Calculated properties

r²SCAN gives LaWN<sub>3</sub> (C2/c) a formation energy per atom of -1.1 eV per atom. r2SCAN+U+rVV10 predicts that CoMoTeO6 (P21212) has a maximum local moment m<sub>max</sub> of 2.61 μ_B, a μ_0M_s of 0.00 T and an energy gain of the FM state over the most stable alternative spin configuration of -12 meV per magnetic atom. Experiment gives it an ordered moment of 3.59 μB (for Co, 2 K, powder neutron diffraction). r²SCAN gives MnGaB (Cmmm) a maximum local moment m<sub>max</sub> of 2.42 μ_B and a magnitude of the spin polarization at the Fermi level of 15 %. r²SCAN predicts that TaV2CAs (Cmcm) has a V/N of 13 Å³ per atom.